DFT results

| Formula | Symmetry | System | Method | Remark | Result | measured |
|---|---|---|---|---|---|---|
| SSbSe | Cm | - | r2SCAN+D4 | doubtful: it includes the strain energy of another functional's geometry | ΔEf -0.27 eV per atom | - |
| Cl6Mn2Pb | P-31m | (11-20) slab, 9.7 Å film | PBEsol+DMFT | - | largest screened d-shell local moment in the paramagnetic phase 4.867 Bohr magnetons; largest instantaneous d-shell magnetic moment 4.880 Bohr magnetons | - |
| RuV2 | P-3m1 | - | r2SCAN meta-GGA | - | ΔEf -0.28 eV per atom | - |
| tungsten ditelluride | Pmn2_1 | two-dimensional crystal, 1 layer | r2SCAN meta-GGA | - | WF 4.61 eV | WTe2 (Pmn21): work function = 4.9 eV ((001) face, laser ARPES) |
| BaTiO3 | C2/c | - | DFT (PBEsol) | - | average volume per atom 17.5 Å³/atom | BaTiO3 (R3m): volume = 12.85 Å³/atom (diffraction) |
| AuPd4Zn5 | P4/mmm | (1 1 0) slab, 8.1 Å film | MS-B86bl | doubtful | average DOS within approximately ±0.2 eV of the Fermi level 0.412 states/eV per atom | - |
| ordered Sr0.2Ca0.8S | C2/m | - | r2SCAN+D3(BJ) | - | ΔEf -2.56 eV per atom | - |
| Ag3S3SeV | R3m | - | r2SCAN meta-GGA | - | calculated maximum gap around the Fermi energy 0.883 eV; calculated HOMO-LUMO gap 0.883 eV | - |